First-principles data

- RuNiAu₅Al in Pmm2, #25: PBEsol average volume per atom 15.4 A^3/atom
- TaPd₆Zn in P4/mmm, #123, external pressure of 6 GPa: r2SCAN average volume per atom 14.5 A^3/atom
- Ag₂HfSeO₆ in Fm3̄m, #225: HSE06 average volume per atom 11.3 A^3/atom
- VNbO4 in Cmm2, spins parallel: LDA+U (remark: doubtful: the cell isn't fully relaxed) average volume per atom 10.8 A^3/atom
- B₄N₃P in Amm2, #38: r2SCAN average volume per atom 7.3 A^3/atom
- Li2MoO4 in Fd-3m: vdW-DF-C09 average volume per atom 10.7 A^3/atom [measured: Li2MoO4 (R-3): volume = 13.49 Å³/atom (150 K, diffraction)]
- Na₂LiCoH₆ in Fm3̄m, #225: r2SCAN average volume per atom 8.6 A^3/atom
- Ni₃Au₈ in C2/m, #12: PBEsol average volume per atom 15.2 A^3/atom
- KrF2 in Fm-3m, at 4 GPa: r2SCAN+D3(BJ) average volume per atom 16.5 A^3/atom
- Mn₂Fe₃Pt₃ in R3m, #160, external pressure of 9 GPa: PBEsol (remark: doubtful: the cells may be in different spin or electronic states, so their differences needn't come from the stated change) average volume per atom 12.2 A^3/atom
- In₄CuO₇ in C2/m, #12, external pressure of 8 GPa: PBEsol average volume per atom 11.4 A^3/atom
- TiSn3S7Te in P3m1, +2.4% uniaxial strain along [11-20]: rev-vdW-DF2 average volume per atom 23.3 A^3/atom
- AsIn₂AlO₆ in R3, #146: CHGNet 0.3.0 (machine-learned potential) average volume per atom 12.8 A^3/atom
- BaGe6 in Cmcm: r2SCAN average volume per atom 24.0 A^3/atom [measured: volume = 22.73 Å³/atom (293 K, diffraction)]
- BaAu₂GeS₂Se₂ in P2₁2₁2, #18: PBEsol average volume per atom 25.5 A^3/atom
- In2Al2P3Sb in R3m: r2SCAN average volume per atom 25.0 A^3/atom
- Ti2PtCuAl2 in P-6m2, -0.8% uniaxial strain along [1-100]: PBEsol average volume per atom 14.7 A^3/atom
- SrLaPt2P2 in P-3m1, -2% biaxial strain in the (0001) plane: PBEsol average volume per atom 20.6 A^3/atom
- Mn in Im-3m, at 10 GPa: LDA average volume per atom 9.9 A^3/atom [measured: Mn (I-43m) at ambient pressure: volume = 12.20 Å³/atom (diffraction)]
- Pb₇SSe₅Te in R3m, #160: PET-OMat-S (machine-learned potential) average volume per atom 30.3 A^3/atom
- chalcopyrite AgAlSe₂, -1% [001] uniaxial strain: WC average volume per atom 24.1 A^3/atom [measured: unstrained AgAlSe2 (I-42d): volume = 23.83 Å³/atom (diffraction)]
- V₅CN₄ in R3̄m, #166: MACE-MPA-0 (machine-learned potential) average volume per atom 8.6 A^3/atom
- Mn₁₄CrCo in P4/mmm, #123: MACE-MPA-0 (machine-learned potential) average volume per atom 11.3 A^3/atom
- Cs₂FeBrF₆ in I4/mmm, #139, ferromagnetic (101) planes stacked antiferromagnetically: PBEsol (remark: doubtful: the cells may differ in a second way, such as a distortion that only some of them made, so their differences needn't come from the stated change) average volume per atom 19.5 A^3/atom